At the r2SCAN level, LiScRhSb (space group F-43m) shows a cell volume per atom of 16.4 Å³/atom.
According to r2SCAN, ordered In₀.₆Al₀.₄P₀.₂Sb₀.₈ (space group C2) has a cell volume per atom of 30.6 Å³/atom.
At the EAM (force field) level, Mo₂CoPtAl₈ (space group R3) (biaxially strained by -1.5% in the (10-10) plane) shows a cell volume per atom of 15.7 Å³/atom.
According to MACE-MPA-0 (machine-learned potential), Sr2PtCoSi2 (space group P-4m2) (-0.8% biaxial strain in the (001) plane) (remark: doubtful: it relaxed to a cell whose proportions differ from the given one's by over 8%) has a cell volume per atom of 23.6 Å³/atom.
At the AM05 level, Mg₃Lu₄Al (space group P4/mmm) shows a cell volume per atom of 23.8 Å³/atom.
At the WC level, diamond-cubic Ge (space group Fd-3m) shows a cell volume per atom of 22.9 Å³/atom. Experiment gives Ge (Fd-3m) a volume of 22.64 Å³/atom (298 K, diffraction).
At the PBEsol level, Ag5BiO5 (space group C2/m) (+0.8% biaxial strain in the (001) plane) shows a cell volume per atom of 14.2 Å³/atom.
At the LDA level, KS3 (space group C2) shows a cell volume per atom of 25.8 Å³/atom.
At the r2SCAN level, TaAlSi (space group P2₁/m) (biaxially strained by +1.5% in the (010) plane) shows a cell volume per atom of 15.6 Å³/atom.
According to MACE-MPA-0 (machine-learned potential), PtAu5 (space group P2/m) has a cell volume per atom of 17.6 Å³/atom.
At the r2SCAN level, rutile TiO₂ shows a cell volume per atom of 10.5 Å³/atom. As measured, it has a volume of 10.41 Å³/atom (diffraction).
According to r2SCAN, TiVO₄ (space group Pmc2₁) has a cell volume per atom of 11.0 Å³/atom.
According to r2SCAN+D3(BJ), ZrSPo (space group Pnma) has a cell volume per atom of 28.4 Å³/atom.
At the HSE06+D3(BJ) level, C₄H₆N₄O₃S₂ (space group P-1) (at p = 2 GPa) (remark: doubtful: the cell isn't fully relaxed) shows a cell volume per atom of 9.6 Å³/atom. When C4H6N4O3S2 (P-1) at ambient pressure is measured, the volume is 10.81 Å³/atom (100 K, diffraction).
According to PBEsol, TaPt3 (space group Pm-3m) (+1% biaxial strain in the (110) plane) has a cell volume per atom of 15.6 Å³/atom. When unstrained TaPt3 (Pmmn) is measured, the volume is 15.39 Å³/atom (diffraction).
At the PBEsol level, K2PbSnO4 (space group P-6m2) shows a cell volume per atom of 19.9 Å³/atom.
At the r2SCAN level, Ta₃Co₇RuAl (space group P3m1) shows a cell volume per atom of 13.0 Å³/atom.
According to PBEsol, K₅AgO₂Se (space group P4/mmm) (uniaxial [001] strain of -1%) has a cell volume per atom of 27.7 Å³/atom.
At the r2SCAN+rVV10 level, MnNi₆Cu (space group P4/mmm) shows a cell volume per atom of 10.8 Å³/atom.
At the LDA level, Ca₂Al₂Se₅ (space group P-3m1) shows a cell volume per atom of 24.6 Å³/atom.
At the PBEsol level, Pb₂MgSn₂S₅ (space group R-3m) shows a cell volume per atom of 23.3 Å³/atom.
According to PET-OMat-S (machine-learned potential), HgPbSeTe (space group R3m) has a cell volume per atom of 38.4 Å³/atom.
According to PBEsol, CrTa₂Se₄ (space group C2/m) has a cell volume per atom of 18.8 Å³/atom.
At the HSE06 level, LaRuGe (space group P4/nmm) shows a cell volume per atom of 22.1 Å³/atom.
At the vdW-DF3-opt2 level, K₃VTe₄ (space group I-43m) shows a cell volume per atom of 35.8 Å³/atom.
At the EAM (force field) level, MoNi₇ (space group P-6m2) shows a cell volume per atom of 11.5 Å³/atom.
At the PBEsol level, Sc₅Pt₄Sn (space group P4/mmm) (uniaxial [100] strain of +1.6%) (remark: doubtful: the k-mesh, or the interpolation on it, may be too coarse) shows a cell volume per atom of 18.3 Å³/atom.
At the r2SCAN level, CuFeBr2I2 (space group P1) (+1% biaxial strain in the (001) plane) shows a cell volume per atom of 34.1 Å³/atom.
At the SevenNet-l3i5 (machine-learned potential) level, BiSbSeTe₂ (space group C2) (remark: doubtful: it relaxed to a cell whose proportions differ from the given one's by over 8%) shows a cell volume per atom of 34.9 Å³/atom.
At the mBEEF level, NaLi₂AcBi₂ (space group P-3m1) shows a cell volume per atom of 26.6 Å³/atom.
At the PBEsol level, MoPt4 (space group I4/m) shows a cell volume per atom of 14.9 Å³/atom.
At the HSE06+D3(BJ) level, C36H22Br3N10 (space group P-1) (at 0.5 GPa) shows a cell volume per atom of 11.3 Å³/atom. Experimentally, C36H22Br3N10 (P-1) at ambient pressure has a volume of 12.88 Å³/atom (293 K, diffraction).